Simulation summary

According to r²SCAN, the (10-1) surface of Y3BiS6 (space group P21/m) has a VBM depth below vacuum of 5.68 eV. At the r²SCAN level, MnPdGe (space group P-62m) shows a max. atomic moment of 3.85 Bohr magnetons, a magnetic polarization J of 0.95 T, an absolute DOS spin polarization at EF of 26 % and an energy of the lowest non-ferromagnetic order relative to the ferromagnetic state of 77 meV per magnetic atom. In experiments on MnPdGe (P-62m), the net moment is 1.17 μB/atom (at 6 K). At the r2SCAN+rVV10 level, AgZnAuSiS4 (space group I-4) shows a density ρ of 5.39 g/cm³, an E_hull (compound itself excluded from the hull) of 69 meV/atom and an atomisation energy per atom of 3.73 eV/atom. At the r2SCAN+U level, a (3-1-24)-oriented surface of Ni13OsO14 (space group R-3) (on: cation) shows a H2O adsorption energy (ΔE_ads) at a cationic metal or metalloid center of -0.97 eV. At the r²SCAN level, Ti29N31 (space group P-1) shows a magnetic moment of 0.00 μB/atom. At the r²SCAN level, the (0001) surface of La2IrCl2 (space group P-3m1) (remark: on (0001), next to Ir and La) shows a H2 dissociation barrier starting from the gas-phase molecule at the r2SCAN level of 1.12 eV, an energy of the H2 dissociation transition state with the r2SCAN functional of 1.12 eV and an E_ads(dissociated H2, adjacent fragments, r2SCAN) of -0.67 eV. According to r2SCAN+rVV10, a (11-20)-oriented surface of YInSe3 (space group R3m) has an E_surf of 0.75 J/m². At the revTPSS level, Ni3GaGeSi4 (space group P3m1) shows a mean atomic volume of 13.5 A^3/atom.